Calculated properties

RuO2 (Pa-3) was studied in PBE+D3, where its a equals 4.852 Å. In the lab, it shows a = 4.859 Å (time-of-flight neutron powder diffraction).
alpha-Cl6W was studied in rVV10, where its atomic volume equals 25 Å^3/atom. Experimentally, Cl6W (R-3) has a volume of 25.50 Å³/atom (diffraction).
CdCl2 (R-3m) was studied in vdW-DF2, where its E_f equals -1.3 eV atom⁻¹. In the lab, CdCl2 (R-3m) shows a formation enthalpy of -391.5 kJ/mol (298 K).
hexagonal close-packed Y was studied in HSEsol, where its m_spin(Y) equals 0.40 Bohr magnetons.